antiperovskite Fe3RhN (Pm-3m) by DFT-r2SCAN -> largest atomic moment 2.74 μB, magnetisation 1.98 T, size of the spin polarisation at Fermi level 78 %, lead of parallel spins over the best other order 87 meV per magnetic atom; vs lab value: saturation moment per atom = 1.66 μB (powder, saturation magnetisation)
Bi2LaLi (P4/nmm, no. 129) by DFT-r2SCAN -> phonon-limited resistivity at 300 K along the best direction in r2SCAN 24.52 μΩ cm
CsAgI2 (Cmcm) by at 0 K, the Pockels tensor -> largest clamped Pockels coefficient r 0.00 pm/V, largest clamped n³r over the permittivity along the field 0.00 pm/V, clamped n³r in the best direction 0.0 pm/V
Zr4PSCl4 (P-3m1, no. 164) by vdW-DF3-opt2 -> density 4.48 g/cm³, energy above competing phases 83 meV/atom, states at Fermi level 0.26 per eV per atom
HfSbTe (P4/nmm, no. 129) by DFT-r2SCAN -> spin polarisation of the current, negative for the minority spin 0.0 %, lowest plasma frequency of any direction 1.41 eV, highest plasma frequency of any direction 4.97 eV, resistivity times mean free path 20.3 10⁻¹⁶ Ω m², resistivity times mean free path, along the best axis 14.8 10⁻¹⁶ Ω m², resistivity times mean free path, along the worst axis 81.5 10⁻¹⁶ Ω m²
Au3Li3GeSb2 (Imm2, no. 44) by r2SCAN, from the optical spectrum -> plasma energy of the free electrons 5.59 eV
TlTaSe2 (P63/mmc) by DFT-r2SCAN -> energy of formation -0.77 eV/atom
K2BaPt3P3 (P-6m2) by DFT-r2SCAN -> volume 24.0 Å³/atom
Ag2LaO (P4/nmm, no. 129) by a learned potential, which relaxed it where DFT didn't -> volume, as a learned potential alone relaxes it 19.96 Å³ per atom, formation energy, as a learned potential alone relaxes it -1.502 eV per atom, energy above rivals, as a learned potential alone relaxes it 147 meV per atom
AgBr (Cmcm) by r2SCAN, of the electrons alone -> refractive index 2.378, birefringence 0.179; vs lab value: AgBr (Fm-3m): refractive index = 2.25 (printed as n_e)
Ti9Sr7P4O16 (P4/mmm, no. 123) by DFT-r2SCAN -> volume 13.9 Å³/atom
NbPS (Immm, no. 71) by r2SCAN+rVV10, from the Fermi surface -> mean plasma frequency 2.67 eV
ThCu2P2 (P-3m1) by DFT-r2SCAN -> net moment 0.00 μB/atom
CaNbO4H (P2_1, no. 4) by DFT-r2SCAN -> electronic permittivity 4.11, lowest optical vibration at Γ 82 cm⁻¹, highest vibration at Γ, with the longitudinal shift 3207 cm⁻¹, mean frequency of the polar vibrations 147 cm⁻¹
BiLi2SbO6 (C2, no. 5) by DFT-r2SCAN -> electronic permittivity by r2SCAN 3.74
AcTeSe (P4/nmm, no. 129) by r2SCAN+rVV10 -> volume 30.9 Å³/atom
Tl3InCl4 (Im-3m) by r2SCAN+rVV10 -> volume 27.2 Å³/atom
zinc-blende beryllium monosulfide by DFT-HSE06 -> calculated least direct gap 6.80 eV
HgTl2Br4 (P2_1, no. 4) by r2SCAN+rVV10 (remark: without LO-TO splitting) -> top optical phonon 169 cm-1
SrBaK2As2 (R3m, no. 160) by DFT-HSE06 -> calculated least direct gap 1.88 eV
MgSi2O5 (Ccc2) by DFT-r2SCAN -> density 2.31 g/cm³, cohesive energy 6.16 eV/atom
Tl2Cu2HfSe4 (C2/m), temperature: 300 by Boltzmann equation in r2SCAN+rVV10 -> mean lattice thermal conductivity at 300 K by the Boltzmann equation in r2SCAN 0.81 W/(m K)
In3Cu3Te4I4 (P-4, no. 81) by DFT-HSE06 -> calculated least direct gap 1.52 eV
NiTl2SiS4 (I4/mcm, no. 140) by DFT-HSE06 -> calculated least direct gap 1.18 eV
BiAuSeBr2 (Cmcm) by r2SCAN+D4 -> net moment 0.00 μB/atom
PtScAs (F-43m, no. 216) by r2SCAN+D4 -> calculated band gap 0.00 eV
double perovskite ScSr2SbO6 (P2_1/c, no. 14) by DFT-r2SCAN -> volume 13.0 Å³/atom
CdRb2Cl2F2 (I4/mmm, no. 139) by DFT-r2SCAN -> electronic permittivity 2.54
Al4Ag (P6_3/mmc, no. 194) by r2SCAN+rVV10 -> volume 16.1 Å³/atom
AuK3S3 (P4_2/mnm, no. 136) by r2SCAN+rVV10 -> net moment 0.00 μB/atom
ScRh3B2 (P-62m), no spin by DFT-r2SCAN -> energy of formation -0.71 eV/atom
Si2As2O7 (P321, no. 150) by r2SCAN+rVV10 -> density 3.02 g/cm³, cohesive energy 5.42 eV/atom